DFT results

YTlSe₂ (space group R3̄m, No. 166) was studied in AM05, where its volume equals 28.5 Å³/atom. rock-salt rubidium fluoride was studied in DFT (LDA), where its volume equals 20.7 Å³/atom. In experiments on it, the volume is 22.43 Å³/atom (diffraction).